Computed values

Within r2SCAN+U, wurtzite manganese(II) oxide is found to have a calculated E_g^dir of 1.12 eV.

LiSrAlAs2 [Pmc21, orthorhombic] was studied in DFT-HSE06, where its calculated E_g^dir equals 1.32 eV.

Experiment gives CaTaO2N (alloy, Pnma) a band gap of 2.44 eV. CaTaO2N [Cc] was studied in DFT-HSE06, where its calculated E_g^dir equals 3.47 eV, its ρ_calc equals 7.08 g/cc and its decomposition energy (negative if stable) equals 18 meV per atom.

Within DFT-HSE06, Pd2Th3O8 [I4/mmm, tetragonal] is found to have a calculated E_g^dir of 2.83 eV.